Calculated properties

rev-vdW-DF2 predicts that Sn5Cu3O8 in P4mm, No. 99 (biaxial ε∥ = -2.25%, (001) plane) has an atomic volume of 16 Å³/atom. rev-vdW-DF2 predicts that AsSb in Cmc2_1, No. 36 has an atomic volume of 27 Å³/atom. Experimentally, AsSb (R-3m) has a volume of 25.35 Å³/atom (diffraction). PBE predicts that TiMo2N3 in P-3m1, No. 164 has an atomic volume of 10 Å³/atom. Stillinger-Weber (force field) gives ordered CdS0.25Se0.25Te0.5 in R3m, No. 160 an atomic volume of 30 Å³/atom. PBEsol predicts that antiperovskite Cr3PtN (moments aligned ferromagnetically) has an atomic volume of 11 Å³/atom. PET-OMat-S (machine-learned potential) gives Mn2PCl in R-3m, No. 166 (remark: doubtful: it relaxed to a cell whose proportions differ from the given one's by over 8%) an atomic volume of 17 Å³/atom. PET-OMAD-S (machine-learned potential) predicts that Ge2SiN4 in I-42d, No. 122 (biaxial ε∥ = -1.5%, (100) plane) has an atomic volume of 11 Å³/atom. r²SCAN gives Ge11Sn in Cm an atomic volume of 24 Å³/atom. PBE+U predicts that CsLi3Gd2Te5 in Cmcm has an atomic volume of 32 Å³/atom. PET-OMAD-S (machine-learned potential) predicts that Cd2SSe in Cm (Cm order with 50% unlike pairs) has an atomic volume of 26 Å³/atom. r2SCAN+rVV10 gives ordered Zr0.5Hf0.5O2 in I-4m2, No. 119 an atomic volume of 14 Å³/atom. PBE predicts that Pt6GaPb in P4/mmm, No. 123 (biaxial ε∥ = +1%, (100) plane) has an atomic volume of 17 Å³/atom. rVV10 gives CuGe2HfO5 in P3m1 an atomic volume of 15 Å³/atom. TPSS gives CaF2-type platinum dialuminide an atomic volume of 17 Å³/atom. When it is measured, the volume is 17.20 Å³/atom (diffraction). WC gives CuPt-ordered GaP0.5As0.5 an atomic volume of 22 Å³/atom. SevenNet-0 (machine-learned potential) gives ordered W0.8Mo0.2N in P-6m2, No. 187 (biaxial ε∥ = +1%, (0001) plane) an atomic volume of 11 Å³/atom. r²SCAN gives BaPbPBr in Pmm2 an atomic volume of 45 Å³/atom. PBE+D3(BJ) gives ordered HfS1.5Se0.5 in P3m1, No. 156 (biaxial ε∥ = -3%, (0001) plane) an atomic volume of 21 Å³/atom. GFN1-xTB (tight binding) predicts that In3AlGa2P6 in P31m, No. 157 (biaxial ε∥ = +2%, (0001) plane) has an atomic volume of 25 Å³/atom. SCAN predicts that In2AlAs2Sb in P3m1 (at 6 GPa) has an atomic volume of 26 Å³/atom. PBEsol gives ordered LuGa0.5Al0.5O3 in R3, No. 146 an atomic volume of 11 Å³/atom. PBE+D3(BJ) predicts that HfPtSe2Te2 in P2/m, No. 10 (under 1 GPa pressure) has an atomic volume of 24 Å³/atom. r2SCAN+rVV10 gives 1T-rhodium ditelluride in P-3m1, No. 164 an atomic volume of 24 Å³/atom. Experimentally, RhTe2 (Pa-3) has a volume of 22.27 Å³/atom (diffraction). PBE predicts that ordered In0.8Ga0.2As0.2Sb0.8 in R3m, No. 160 has an atomic volume of 34 Å³/atom.